Q: What does PBE give for trigonal Ti2Mo5CrN8 (P3m1) (+2% biaxial strain in the (0001) plane)?
A: The volume is 10.1 Å³ per atom.

Q: What does PBEsol give for a 2D sheet of ScAlO3?
A: The mean electron mass is 0.71 electron masses.

Q: What does PBEsol give for Al2Cu (P4/mmm) (remark: doubtful)?
A: The mean Fermi velocity is 10.18 10⁵ m/s.

Q: What does PBEsol give for rhombohedral ordered Cd0.75Zn0.25S0.75Se0.25 (R3m) (+2.4% biaxial strain in the (10-10) plane)?
A: The lattice constant c is 10.28 Å, the density is 4.886 g/cm³, the mean distance to the nearest neighbour is 2.442 Å, the shortest distance from Se to its first shell of neighbours is 2.483 Å, the longest distance from Se to its first shell of neighbours is 2.625 Å and the strain normal to the (10-10) plane is -2.493 %.

Q: What does r2SCAN+D3(BJ) give for tetragonal CuSn3O4 (P4mm) (-1.6% biaxial strain in the (001) plane)?
A: The strain normal to the (001) plane is 1.473 %.

Experimentally, SiO2 (amorphous) has an electron mass of 0.5 m_e (film, tunnelling effective mass, thermally grown thin oxide, Fowler-Nordheim tunnelling).
Q: What does PBE give for SiO2 (Fd-3m) (+1.2% uniaxial strain along [001])?
A: The mean electron mass is 0.58 electron masses.

Q: What does PBE give for wurtzite InN (P63mc) (+3% uniaxial strain along [0001])?
A: The mean transverse strain is -0.712 %.

Q: What does PBE+D3(BJ) give for trigonal ReVS3Te (P3m1)?
A: The volume is 17.6 Å³ per atom.

In the lab, Cu2CdSnSe4 (I-42m) shows a volume of 24.26 Å³/atom (diffraction).
Task: estimate the PBEsol result for stannite Cu2CdSnSe4 (I-42m).
Answer: volume 24.1 Å³ per atom

Q: What does rev-vdW-DF2 give for rhombohedral WSTe (R3m) (at 2 GPa)?
A: The volume is 20.9 Å³ per atom.

Q: What does GFN1-xTB (tight binding) give for GeSi4 (R-3m)?
A: The calculated smallest direct gap is 1.037 eV.

Q: What does PET-OMAD-S (machine-learned potential) give for hcp Ru (P63/mmc) (+3% biaxial strain in the (10-10) plane)?
A: The lowest optical phonon at the zone centre (negative if imaginary) is 160.8 cm⁻¹.

Task: estimate the LDA result for tetragonal ordered Zr0.5Ti0.5S2 (P-4m2) (at 4 GPa).
Answer: volume 17.8 Å³ per atom

Task: estimate the PBEsol result for orthorhombic ordered AlP0.5As0.25Sb0.25 (Pmm2) (-1% uniaxial strain along [010]).
Answer: energy relative to the unstrained cell 0.799 meV/atom and uniaxial stress, positive in tension -1.082 GPa

Q: What does RPBE give for Na6ZnTl2 (C2/m)?
A: The calculated band gap is 0.00 eV.

Task: estimate the MS2 result for rhombohedral LaFeCrO4 (R3m) (on the lattice of LuFeCrO4).
Answer: density of states within about 0.2 eV of the Fermi level 0.227 states/eV per atom, spin polarisation near the Fermi level 99.99 % and largest spin moment on one atom 3.068 μB

Q: What does PET-OMAD-S+D3(BJ) (machine-learned potential) give for NaLiNb2O6 (R3) (-1% uniaxial strain along [0001])?
A: The energy relative to the unstrained cell is 0.582 meV/atom and the uniaxial stress, positive in tension is -1.704 GPa.

Task: estimate the PBEsol result for orthorhombic ordered W0.5Mo0.5Si2 (Cmme).
Answer: longest distance from W to its first shell of neighbours 2.619 Å

Task: estimate the rVV10 result for rhombohedral ordered In0.5Ga0.5S (R3m).
Answer: hole mass (harmonic mean over directions) 0.262 m_e

Q: What does HSE06@PBE give for rhombohedral Cs2CdS2O6 (R-3m) (at 6 GPa)?
A: The calculated band gap is 5.27 eV.

Q: What does HSE06 give for monoclinic ordered LiTa0.5Nb0.5O3 (C2/m) (remark: doubtful: it includes the strain energy of another functional's geometry)?
A: The energy relative to the C2 order is -0.491 meV/atom.

Task: estimate the AM05 result for rhombohedral HgSnS2 (R3m) (remark: doubtful).
Answer: hole mass (harmonic mean over directions) 0.780 m_e

Q: What does PBEsol give for tetragonal TaVS5 (I4mm) (at 3 GPa)?
A: The volume is 29.4 Å³ per atom.

In experiments on unstrained GaAs (zincblende, F-43m), the band gap is 1.42 eV (300 K, spectroscopic ellipsometry).
Q: What does HSE06 give for wurtzite GaAs (P63mc) (on the lattice of AlAs)?
A: The calculated band gap is 1.08 eV.